Volume, by material and method

K2SbF5 (P21/c)
- calculated, r2SCAN: 17.25 Å³/atom
- experiment: 17.16 Å³/atom (diffraction)
- experiment: 17.11 Å³/atom (diffraction)

Ag3FeV2O8 (C2/c)
- calculated, HSE06: 13.08 Å³/atom
- calculated, r2SCAN+U: 12.83 Å³/atom
- calculated, r2SCAN: 12.79 Å³/atom
- experiment: 12.84 Å³/atom (293 K, diffraction)

Cd2Te3O9 (P21/c)
- calculated, r2SCAN+rVV10: 13.47 Å³/atom
- experiment: 13.52 Å³/atom (diffraction)

C4H10N4S2 (P21/c)
- calculated, r2SCAN+rVV10: 10.52 Å³/atom
- experiment: 10.85 Å³/atom (123 K, diffraction)